Calculated properties

We ran PBEsol on rhombohedral Lu₂C₃N₆ (R32, #155) and found that its cell volume per atom is 15.0 Å³/atom. Experimentally, it has a volume of 15.16 Å³/atom (293 K, diffraction).